DFT results

1. CoAgAl₂ in P4/mmm, (001) in-plane biaxial strain of -1.2%: DFT (r2SCAN) magnetic moment per atom 0.2 μB/atom
2. GaAlN₂ in P4̄m2: GW (G0W0 from PBE) calculated bandgap 4.2 eV
3. PZT 50/50 in Pmm2, (001) in-plane biaxial strain of -2.25%: DFT (PBE) (remark: doubtful) electron band mass 0.53 mₑ
4. platinum(II) sulfide in P4₂/mmc, (001) in-plane biaxial strain of -1%: DFT (PBEsol) mean atomic volume 18 Å^3/atom [expt.: unstrained PtS (P42/mmc): volume = 18.36 Å³/atom (diffraction)]
5. In₂Ga₂SSe₃, 2D form, ε_biax = +1.5% in plane: DFT (PBEsol) electron band mass 0.19 mₑ
6. In₃P₂As in Cm, Cm ordering, 39% unlike pairs: DFT (r2SCAN) mean atomic volume 27 Å^3/atom
7. Mn₃Co₂Ni in P4/mmm: SevenNet-l3i5 (machine-learned potential) lowest Γ-point phonon frequency excluding acoustic modes (imaginary reported as negative) 38.74 cm⁻¹
8. Sr₆Y₂V₄O₁₅ in C2: PBE+U a-axis length 17.30 Å, cell parameter along the b axis 5.780 Å, lattice parameter c 8.230 Å, interaxial angle β in the conventional cell 90.00 degrees